First-principles data

| formula | symmetry | case | theory | cell volume per atom [Å^3/atom] | experiment |
|---|---|---|---|---|---|
| AlBP₂ | Pmn2₁, No. 31 | +2.4% uniaxial strain parallel to [001] | r²SCAN | 16.0 | - |
| monoclinic BaBiO₃ | C2/m, No. 12 | biaxial ε∥ = -1%, (001) plane | HSE12s | 16.0 | unstrained BaBiO3 (C2/m): volume = 16.35 Å³/atom (diffraction) |
| InCu2SiS4 | I-42m | - | r²SCAN | 19.8 | - |
| intermetallic Mg₆LaZr | P4/mmm, No. 123 | - | LDA | 22.7 | - |
| Cu₂ZnCdV₂O₈ | C2/m, No. 12 | - | r²SCAN | 11.7 | - |
| barium magnesium selenide BaMg₃Se₄ | P6₃/mmc, No. 194 | - | HSE06 | 23.7 | - |
| ordered Mg₀.₈Zn₀.₂O | I4/mmm, No. 139 | biaxial ε∥ = +1.2%, (001) plane | r²SCAN | 9.5 | - |
| intermetallic CaCuIn₂ | Cmcm, No. 63 | at 0.5 gigapascals | r²SCAN | 21.9 | CaCuIn2 (Cmcm) at ambient pressure: volume = 22.09 Å³/atom (diffraction) |
| hcp Pb | P63/mmc | started as C2/m | PBEsol | 29.7 | volume = 29.31 Å³/atom (diffraction) |
| Al₃BN₂As₂ | P3m1, No. 156 | - | PBEsol | 14.0 | - |
| BaSrLuAsO₆ | F4̄3m, No. 216 | - | LDA | 12.7 | - |
| SrAl2PtPb | I4mm | - | HSE06 | 22.8 | - |